{"formula": "Fe2NiGa", "sg": "F-43m", "lab value": "saturation moment per atom = 1.222 μB (inverse Heusler, Hg2CuTi type, SQUID magnetometry)", "xc": "r²SCAN", "net magnetization [μ_B/atom]": 1.33}
{"formula": "ε-diindium trisulfide", "xc": "r2SCAN+rVV10", "net magnetization [μ_B/atom]": 0.00}
{"formula": "MgSnS2", "sg": "R-3m, rhombohedral", "xc": "HSE06+D3", "net magnetization [μ_B/atom]": 0.00}
{"formula": "Nb2Se", "sg": "C2/m, monoclinic", "xc": "r²SCAN", "net magnetization [μ_B/atom]": 0.00}
{"formula": "RhSn12Ge2SbO32", "sg": "Fmmm, orthorhombic", "xc": "HSE06", "net magnetization [μ_B/atom]": 0.00}
{"formula": "anhydrous calcium sulfate (CaSO4)", "sg": "Cmcm, orthorhombic", "xc": "r²SCAN", "net magnetization [μ_B/atom]": 0.00}
{"formula": "CuPt2O6", "sg": "Pnnm, orthorhombic", "xc": "r²SCAN", "net magnetization [μ_B/atom]": 0.33}
{"formula": "L12 ZrPt3", "sg": "Pm-3m", "xc": "r²SCAN", "net magnetization [μ_B/atom]": 0.00}
{"formula": "BaCu2O(AsO4)", "sg": "P212121", "xc": "r²SCAN", "remark": "the magnetic order is undecided", "net magnetization [μ_B/atom]": 0.11}
{"formula": "mercury(II) metavanadate (HgV2O6)", "sg": "Pbca, orthorhombic", "xc": "r2SCAN+rVV10", "net magnetization [μ_B/atom]": 0.00}
{"formula": "BaLaMgSbO6", "sg": "Pc, monoclinic", "xc": "r²SCAN", "net magnetization [μ_B/atom]": 0.00}
{"formula": "Pt7Si2Bi", "sg": "I4/mmm, tetragonal", "xc": "r²SCAN", "net magnetization [μ_B/atom]": 0.00}
{"formula": "BiTcO5", "sg": "P-1, triclinic", "xc": "r²SCAN", "net magnetization [μ_B/atom]": 0.00}
{"formula": "YIr(CN)4", "sg": "I4/m, tetragonal", "xc": "r2SCAN+rVV10", "net magnetization [μ_B/atom]": 0.00}
{"formula": "NaBiTe2", "sg": "Fd-3m", "xc": "r2SCAN+rVV10", "net magnetization [μ_B/atom]": 0.00}
{"formula": "Mo3Ni20B6", "sg": "Imm2, orthorhombic", "xc": "r²SCAN", "net magnetization [μ_B/atom]": 0.00}
{"formula": "CuHf3V8O24", "sg": "P-1, triclinic", "xc": "HSE06", "net magnetization [μ_B/atom]": 0.00}
{"formula": "La17ScZn17GeSi18", "sg": "Pmm2, orthorhombic", "xc": "LDA", "net magnetization [μ_B/atom]": 0.00}
{"formula": "BaAgPO4", "sg": "Pnma, orthorhombic", "xc": "r²SCAN", "net magnetization [μ_B/atom]": 0.00}
{"formula": "Na2Sr4CuZn3AlSi5", "sg": "R3m, rhombohedral", "xc": "r2SCAN+rVV10", "net magnetization [μ_B/atom]": 0.00}
{"formula": "Mg7Zn5O12", "sg": "P4/mmm, tetragonal", "xc": "r²SCAN", "net magnetization [μ_B/atom]": 0.00}
{"formula": "Nb3Te2Br4", "sg": "C2/m, monoclinic", "xc": "r2SCAN+D4", "net magnetization [μ_B/atom]": 0.00}
{"formula": "La2Mg2Zn2HfWO12", "sg": "P2/c, monoclinic", "xc": "r²SCAN", "net magnetization [μ_B/atom]": 0.00}
{"formula": "Ti10Ge5N18", "sg": "Cm", "xc": "r²SCAN", "net magnetization [μ_B/atom]": 0.00}
{"formula": "Ag2Nb3S6", "sg": "Cmc21, orthorhombic", "xc": "r²SCAN", "net magnetization [μ_B/atom]": 0.00}
{"formula": "LiGdSiO4", "sg": "Pnma", "xc": "r²SCAN", "remark": "the magnetic order is undecided", "net magnetization [μ_B/atom]": 0.00}
{"formula": "Ca2MgIr2", "sg": "P4/mbm", "xc": "r²SCAN", "net magnetization [μ_B/atom]": 0.00}
{"formula": "Ta2Ni10PoTeSe2", "sg": "Amm2, orthorhombic", "xc": "r2SCAN+rVV10", "net magnetization [μ_B/atom]": 0.00}
{"formula": "Sr2HfGeO6", "sg": "I4/m, tetragonal", "xc": "r²SCAN", "net magnetization [μ_B/atom]": 0.00}
{"formula": "magnesium gallium oxide (MgGa2O4)", "sg": "Pnma, orthorhombic", "xc": "r²SCAN", "net magnetization [μ_B/atom]": 0.00}
{"formula": "InAsSe3", "sg": "R3m", "xc": "r2SCAN+rVV10", "net magnetization [μ_B/atom]": 0.00}
{"formula": "Os2Ga5Si", "sg": "Pnnm, orthorhombic", "xc": "r²SCAN", "net magnetization [μ_B/atom]": 0.00}